Simulation summary

HSE06 gives Ba2Y2Ge2O (space group I4/mmm) a calculated Eg of 0.00 eV.
HSE06 predicts that B6As5Sb (space group Pm) has a calculated minimum direct energy gap of 1.709 eV and a hole effective mass (harmonic mean over directions) of 0.242 m_0.
GGA-PBEsol gives Pd5Mo (space group P-62m, #189) (remark: without LO-TO splitting) a highest optical phonon frequency at Γ of 234 cm^-1.
rVV10 gives C4O6 (space group P21/c, #14) a volume of 11.1 Å³/atom.
r²SCAN predicts that Pd4Co2Fe2As3P (space group Fmm2, #42) (applied [010]–[001] shear of +1.2%) has an average DOS within approximately ±0.4 eV of the Fermi level of 0.744 states/eV per atom, an energy relative to the unstrained structure of 0.159 meV/atom and a shear stress component of 0.329 GPa.
rev-vdW-DF2 predicts that Ag2SrC2O6 (space group P-3, #147) has an electron band mass of 0.67 m_0.
PET-OMat-S (machine-learned potential) gives TaW3Mo4Ru4Pt4 (space group Immm) (-3% biaxial strain in the (001) plane) a volume of 14.7 Å³/atom.
GGA-PBEsol predicts that Co5Al (space group P-62m) (+1% biaxial strain in the (0001) plane) has an energy relative to the unstrained structure of 2.711 meV/atom and a mean in-plane stress σ∥ (positive = tensile) of 4.192 GPa.
TM gives In2GaTe2S (space group P4mm) (remark: doubtful: it includes the strain energy of another functional's geometry) a formation enthalpy of -0.13 eV/atom.
TPSS gives BaAg2As2 (space group I4/mmm) (+1.6% uniaxial strain along [001]) a volume of 23.5 Å³/atom. Experimentally, unstrained BaAg2As2 (I4/mmm) has a volume of 23.02 Å³/atom (295 K, diffraction).
HSE06 predicts that AuPd (space group Pm-3m, #221) has a calculated Eg of 0.00 eV.
GGA-PBEsol predicts that Al3BN4 (space group P-6m2, #187) has a formation enthalpy of -0.90 eV/atom.